Computed values

* monoclinic Cs2 Sb2 Se9 Y2 (No. 12): r²SCAN+rVV10 volume per atom 30 A^3/atom
* orthorhombic Ca2 Ni1 P2 Pt1 (No. 26): r²SCANh volume per atom 19 A^3/atom
* monoclinic S2 Te1 Zn3 (No. 9): DFT-r2SCAN volume per atom 22 A^3/atom
* Mg3Bi2O (Cmcm): r²SCAN+rVV10 volume per atom 21 A^3/atom
* monoclinic Ba1 Na1 O3 Tl1 (No. 15): DFT-r2SCAN volume per atom 16 A^3/atom
* CaZn2Sb2 (P-3m1): r²SCAN+rVV10 volume per atom 25 A^3/atom [experimental value: volume 25.50 Å³/atom (diffraction)]
* monoclinic Al9 Co4 Mn5 (No. 12): DFT-r2SCAN volume per atom 13 A^3/atom
* cubic Co7 Ir1 Pd24 (No. 221): DFT-r2SCAN volume per atom 14 A^3/atom
* orthorhombic InVO4: DFT-HSE06 volume per atom 14 A^3/atom [experimental value: volume 13.53 Å³/atom (diffraction)]
* triclinic Ag2 Au2 Pd1 (No. 2): DFT-r2SCAN volume per atom 17 A^3/atom
* cubic C1 Ru3 Zr1 (No. 221): DFT-r2SCAN volume per atom 14 A^3/atom
* monoclinic Ag2 Hg1 Se3 Sn1 Te1 (No. 8): r²SCAN+rVV10 volume per atom 29 A^3/atom
* orthorhombic Mg2 S2 Se1 Zn1 (No. 36): r²SCAN+rVV10 volume per atom 22 A^3/atom
* η-Mo4Ni2C: DFT-r2SCAN volume per atom 13 A^3/atom
* cubic Mg6 Ni1 O8 (No. 225): r²SCAN+U volume per atom 10 A^3/atom
* NpAl3 (Pm-3m): DFT-r2SCAN volume per atom 19 A^3/atom
* SmRhH3 (Cmcm): DFT-r2SCAN volume per atom 11 A^3/atom
* Sr3Pt4In4 (Immm): DFT-r2SCAN volume per atom 24 A^3/atom
* CrTi3S8 (R-3m): r²SCAN+rVV10 volume per atom 19 A^3/atom
* monoclinic Bi1 S6 Y3 (No. 11): r²SCAN+rVV10 volume per atom 24 A^3/atom
* triclinic Bi3 Co1 Nb12 O36 (No. 1): DFT-r2SCAN volume per atom 13 A^3/atom
* monoclinic Ag40 F1 Mg16 Sn8 (No. 8), spin polarization neglected: DFT-r2SCAN volume per atom 18 A^3/atom
* cubic Mg3 Ni1 O4 (No. 221): r²SCANh volume per atom 9 A^3/atom
* orthorhombic Cu1 K1 Se4 (No. 19): r²SCAN+rVV10 volume per atom 25 A^3/atom
* ZnGa2GeN4 (P1): DFT-HSE06 volume per atom 11 A^3/atom
* HfNb3C (Pnma): DFT-r2SCAN volume per atom 16 A^3/atom
* trigonal As1 Mn1 O6 Pt1 (No. 163): r²SCAN+rVV10 volume per atom 10 A^3/atom
* B3 BeS: DFT-HSE06 volume per atom 14 A^3/atom
* Mg2CdO3 (P-3m1): DFT-HSE06 volume per atom 11 A^3/atom
* rhombohedral Li2 Mg3 Si2 (No. 160): r²SCAN+rVV10 volume per atom 18 A^3/atom
* Pd6PtIn (C2/m): DFT-r2SCAN volume per atom 15 A^3/atom
* tetragonal Be1 Cu4 (No. 139): DFT-r2SCAN volume per atom 11 A^3/atom